ScFeC₂ (space group P4/nmm, no. 129)
functional: r2SCAN
ΔEf: -0.29 eV/atom

CeTh7 (space group Fm-3m)
functional: r2SCAN
bulk modulus: 49 GPa

RbFeO₂ (space group Ama2, no. 40)
functional: r2SCAN
theoretical direct gap Eg^dir: 2.85 eV

LuMn6Sn6 (space group P6/mmm)
functional: r2SCAN
mass per unit volume: 8.17 g/cc
energy above the convex hull of competing phases: 0 meV/atom
cohesion energy: 3.49 eV/atom
DOS(EF): 0.51 per eV per atom

NaCu₂F₆ (space group Imma, no. 74)
functional: r2SCAN
ΔEf: -2.02 eV/atom

Sr2GaTaO6 (space group I4/m)
functional: r2SCAN
electronic contribution to the dielectric constant from r2SCAN: 4.17

LaB₃O₆ (space group Cc, no. 9)
functional: r2SCAN
mass per unit volume: 5.08 g/cc
energy above the convex hull of competing phases: 67 meV/atom
cohesion energy: 6.87 eV/atom
observed: LaB3O6 (C2/c): density 4.219 g/cm³ (single crystal, calculated from X-ray cell)

Hf3Ti2Pt3C (space group P63/mcm)
functional: r2SCAN
volume per atom: 16.1 A^3/atom

Fe₅O₇F (space group Cm, no. 8)
functional: r2SCAN+U
mass per unit volume: 4.67 g/cc
energy above the convex hull of competing phases: 91 meV/atom

CdInAlTe₄ (space group I-4, no. 82), start: HSE06
functional: GW (G0W0@HSE06)
theoretical VBM–CBM gap: 2.58 eV

Li₃BN₂ (space group P2₁/c, no. 14)
functional: r2SCANh
theoretical direct gap Eg^dir: 4.85 eV
mass per unit volume: 1.79 g/cc
energy above the convex hull of competing phases: -201 meV/atom
observed: density 1.737 g/cm³ (β, monoclinic, calculated from X-ray cell)

CaC₂ (space group I4/mmm, no. 139)
functional: r2SCAN
theoretical direct gap Eg^dir: 2.72 eV

K2FeCl6 (space group Fm-3m)
functional: PBE
largest site-resolved magnetic moment: 1.82 Bohr magnetons
volume magnetization μ0M: 0.10 T
spin polarization ratio at the Fermi energy (absolute value): 100 %
lowest energy among non-FM spin configurations, referenced to FM: 4 meV per magnetic atom

Gd₂SiO₅ (space group P2₁/c, no. 14)
functional: r2SCAN
volume per atom: 12.9 A^3/atom

NaZnSb (space group P6₃/mmc, no. 194)
functional: HSEsol
volume per atom: 25.4 A^3/atom
observed: NaZnSb (P4/nmm): volume 24.61 Å³/atom (diffraction)

Ba2LaSc3O8 (space group P4mm)
functional: PBE
net spin moment: 0.00 μB per atom

Zr₅AlSn₃ (space group P6₃/mcm, no. 193)
functional: r2SCAN
mass per unit volume: 7.19 g/cc
energy above the convex hull of competing phases: -23 meV/atom
cohesion energy: 5.30 eV/atom
DOS(EF): 0.64 per eV per atom

As₂O₃ (space group P321, no. 150)
functional: r2SCAN+D4
mass per unit volume: 3.68 g/cc
observed: As2O3 (cubic, Fd-3m): density 3.865 g/cm³

Na2Nb3Tc3Te6 (space group P31)
functional: r2SCAN+rVV10
ΔEf: -0.62 eV/atom

Ti5Bi3 (space group P63/mcm)
functional: PBEsol
mass per unit volume: 9.06 g/cc
DOS(EF): 1.07 per eV per atom

Sr₂LaFe₃O₉ (space group P-3c1, no. 165)
functional: r2SCAN+U
largest site-resolved magnetic moment: 3.75 Bohr magnetons
volume magnetization μ0M: 0.00 T
lowest energy among non-FM spin configurations, referenced to FM: -19 meV per magnetic atom
observed: ordered moment 2.53 μB (for Fe, 5 K, neutron powder diffraction)

TlAuCl₂ (space group Cmme, no. 67)
functional: r2SCAN
ΔEf: -0.76 eV/atom

2H-LaBr₂, compare: mixture
functional: LDA against the same mixture
formation energy with respect to competing phases (LDA): 82 meV/atom

LiIrPtGa₄ (space group P4/mmm, no. 123)
functional: r2SCAN
energy above the convex hull of competing phases: 26 meV/atom
DOS(EF): 0.37 per eV per atom

beta-Ag₃SI
functional: r2SCAN+rVV10
ΔEf: -0.10 eV/atom

LiNiPO4·3H2O (space group P3)
functional: r2SCAN+U+rVV10
volume per atom: 7.9 A^3/atom

PbTh₂O₄F₂ (space group Pmmn, no. 59)
functional: r2SCAN
volume per atom: 15.5 A^3/atom

Rb₃LaBi₂ (space group Ibam, no. 72)
functional: r2SCAN+rVV10
mass per unit volume: 4.49 g/cc
energy above the convex hull of competing phases: 72 meV/atom
cohesion energy: 2.65 eV/atom

LaAuTe (space group Pnma, no. 62)
functional: r2SCAN
mass per unit volume: 8.75 g/cc
cohesion energy: 4.53 eV/atom

LaLu₂BiO₆ (space group P2₁/m, no. 11)
functional: r2SCAN
net spin moment: 0.00 μB per atom

Tl₂O (space group R-3m, no. 166)
functional: r2SCAN
mass per unit volume: 9.81 g/cc
energy above the convex hull of competing phases: -96 meV/atom
observed: density 10.36 g/cm³ (rhombohedral)

CaHgO₂ (space group R-3m, no. 166)
functional: r2SCANh
theoretical direct gap Eg^dir: 4.09 eV
theoretical Eg (with SOC): 3.58 eV
mass per unit volume: 6.59 g/cc
energy above the convex hull of competing phases: -111 meV/atom